crystal, space group, system, theory, remark, highest-frequency Γ mode without LO–TO splitting [cm-1], experiment
P-gold(I) bromide, -, -1.2% biaxial strain in the (001) plane, PBE+D3(BJ), without LO-TO splitting, 240, -
ordered In0.5Al0.5N, P3m1, at 1.5 GPa, DFT (PBE), without LO-TO splitting, 701, -
NaP2BiSe6, P2_1, -, PET-OMat-S (machine-learned potential), without LO-TO splitting, 478, -
double perovskite MgPb2TeO6, Fm-3m, -0.75% biaxial strain in the (001) plane, DFT (r2SCAN), without LO-TO splitting, 779, "unstrained MgPb2TeO6 (Fm-3m): highest zone-centre phonon 761 cm⁻¹ (powder, Raman)"
GaAl2Sb3, I-4m2, -, DFT (PBEsol), without LO-TO splitting, 334, -
TiSn, P63/mmc, -, MACE-MPA-0 (machine-learned potential), without LO-TO splitting, 239, -
zinc-blende gallium nitride, F-43m, -, PET-OMat-S (machine-learned potential), without LO-TO splitting, 513, highest zone-centre phonon 552 cm⁻¹
AlMn, Pm-3m, -, DFT (PBEsol), without LO-TO splitting, 346, -
ScAl2F9, P4/mmm, -, PET-MAD-S 1.6+D3(BJ) (machine-learned potential), without LO-TO splitting, 761, -
PtCoSi2, P2_1/m, -, SevenNet-l3i5 (machine-learned potential), without LO-TO splitting, 363, -
indium monotelluride (InTe), P6_3/mmc, -, PBE+D3(BJ), without LO-TO splitting, 203, -
La2ScAlO6, P4/mmm, at 5 GPa, PET-MAD-S 1.6 (machine-learned potential), without LO-TO splitting, 765, -
Nb3CrO8, Immm, -, SevenNet-l3i5 (machine-learned potential), without LO-TO splitting, 667, -
Cd3ZnSe2Te2, P3m1, -4.5% uniaxial strain along [0001], DFT (PBEsol), without LO-TO splitting, 235, -
HgIn2Se4, I-4, -1.5% biaxial strain in the (001) plane, DFT (PBE), without LO-TO splitting, 205, -
CaBe2CS, P3m1, +2.4% biaxial strain in the (0001) plane, SevenNet-l3i5 (machine-learned potential), without LO-TO splitting, 841, -
WSSe, P-6m2, -, PET-MAD-S 1.6+D3(BJ) (machine-learned potential), without LO-TO splitting, 426, "WSSe (Janus 2H-type monolayer, P3m1): highest zone-centre phonon 420 cm⁻¹ (monolayer, 298 K, Raman)"
GePb2C2Sn, Imm2, -, PET-MAD-S 1.6 (machine-learned potential), without LO-TO splitting, 534, -
InAuAl2P4, Pmm2, -, PET-OMAD-S (machine-learned potential), without LO-TO splitting, 427, -
AgLiSO4, P63, -, MACE-MPA-0 (machine-learned potential), without LO-TO splitting, 1123, -
ordered Sn0.25Si0.25Ge0.5, P-4m2, "-3% uniaxial strain along [100], other dimensions held", DFT-LDA, without LO-TO splitting, 380, -
titanium nitride (TiN), -, +0.75% biaxial strain in the (001) plane, DFT-LDA, without LO-TO splitting, 560, -
AsSbSeTe2, -, "isolated sheet, +1.5% biaxial strain in its plane", DFT (PBE), without LO-TO splitting, 192, -
Zn2Sn2C3, R3m, -, SevenNet-l3i5 (machine-learned potential), without LO-TO splitting, 685, -